Computed values

vdW-DF-cx gives TaTi(0 1 0) surface (space group Cmmm) (18.6 Å film) (remark: doubtful: it includes the strain energy of another functional's geometry) a surface energy of 2.39 J/m2.

DFT-LDA predicts that AlGaSe$_3$ (space group R32) has an elastic constant C44 of 24.57 GPa, a Poisson's ratio (Hill average) of 0.316, a longitudinal speed of sound in a polycrystal of 4.694 km/s, a transverse speed of sound in a polycrystal of 2.437 km/s and an elastic Debye temperature of 296.9 K.

DFT-LDA gives a 2D sheet of 1T'-MoTe$_2$ (2 layers) a work function of 4.69 eV. When MoTe2 (1T' (monoclinic), P21/m) is measured, the work function is 4.5 eV (film, UPS).

PBEsol+D3(BJ) predicts that H$_2$Mg$_2$O$_3$ (space group P$\bar{3}$m1) has a calculated widest gap near the Fermi level of 4.128 eV and a calculated gap between filled and empty levels of 4.128 eV.

GGA-PBE predicts that the (010) surface of Hf2WTiC4 (space group C2/m) (6.4 Å film) has a calculated band gap of 0.00 eV.

GGA-PBE gives substitutional Hf on the Nb site in CrNbP$_2$W$_2$ (space group P4mm) (1 in 4) a density of states within about 0.4 eV of the Fermi level of 0.539 states/eV per atom.

DFT-LDA gives the (1 0 0) surface plane of argutite (GeO$_2$) (4.4 Å film) an electron affinity of 6.25 eV.

r²SCAN predicts that PbSe$_5$Sn$_4$(1 0 0) surface (space group I4/mmm) (6.3 Å film) has a mean distance to the nearest neighbour of 2.809 Å, a distance between the film's outermost nuclei of 4.201 Å and a shortest distance between two atoms of 2.663 Å.

GGA-PBEsol predicts that substitutional vanadium on the Ti site in C$_2$SiTi (space group P3m1) (1 in 9) has a lattice constant a of 3.222 Å, a lattice constant c of 5.086 Å, a mean distance from the doped site to its 4 nearest neighbours of 1.915 Å and a change in volume per atom of -0.584 %.

r2SCAN+D3(BJ) gives substitutional Al on the Sn site in F$_4$Sn (space group I4/mmm) (1 in 5) a lattice constant a of 3.971 Å, a lattice constant c of 7.886 Å, a mean distance from the doped site to its 6 nearest neighbours of 1.815 Å and a change in volume per atom of -3.272 %.

r2SCAN+D3(BJ) gives the (11-20) surface of Hg4ZnS5 (space group R3m) (6.2 Å film) an ionization potential of 5.94 eV.

GGA-PBEsol predicts that CdMgS$_4$Zn$_2$(11$\bar{2}$0) surface (space group R3m) (5.9 Å film) has an ionization potential of 6.04 eV.

GGA-PBE gives substitutional Sb on the Se site (site 1 of 6) in HfSe$_6$SnZr (space group P3m1) (1 in 24) (remark: doubtful: it includes the strain energy of another functional's geometry) a substitution energy of 1.33 eV.

DFT-LDA gives a neutral O vacancy in calcite-type GaBO3 (space group R-3c) (40-atom cell, from the pure elements) (remark: doubtful: it includes the strain energy of another functional's geometry) a formation energy of 6.58 eV.

DFT-LDA predicts that Fe$_3$MnNiPt(1 1 0) surface (space group P4mm) (7.2 Å film) (remark: doubtful) has a magnetic moment of 1.46 μB/atom.

GGA-PBEsol gives C$_5$Si$_3$ (space group P$\bar{4}$3m) a bulk modulus of 250 GPa.

r²SCAN predicts that the (001) surface of Na2Be2O3 (space group P21/c) (4.9 Å film) has an ionization potential of 4.94 eV.

GGA-PBE gives BaS$_3$Ta(10$\bar{1}$0) surface (space group P6$_3$/mmc) (5.9 Å film) (remark: doubtful) a density of states within about 0.2 eV of the Fermi level of 0.308 states/eV per atom.

DFT-LDA gives a sheet of skippenite (Bi2Se2Te) (space group R-3m) (2 layers) an electron effective mass of 0.08 m_e.

r²SCAN gives a neutral vacant P site (site 4 of 4) in Ga$_5$InP$_6$ (space group Cm) (36-atom cell, from the pure elements) (remark: doubtful: it includes the strain energy of another functional's geometry) a formation energy of 4.01 eV.

PW91 gives CsCl-type AlRu a density of states within about 0.2 eV of the Fermi level of 0.776 states/eV per atom and a mean Fermi velocity of 5.643 10⁵ m/s.

PBE+D3(BJ) gives a 2D sheet of MoS$_2$Se$_2$W (space group Pm) (1 layer) a formation energy of -0.70 eV/atom.

r²SCAN gives a neutral vacant Si site (site 1 of 3) in Ba$_2$Si$_6$Sr (space group P$\bar{1}$) (36-atom cell, from the pure elements) a formation energy of 1.07 eV.

GGA-PBEsol gives a neutral In vacancy in zinc-blende InP (space group F-43m) (32-atom cell) (remark: doubtful: the moment doesn't fit the electron count, so bands are partly filled on this k-mesh) a net spin moment of the cell of 1.888 μB and a largest spin moment on one atom of 0.144 μB.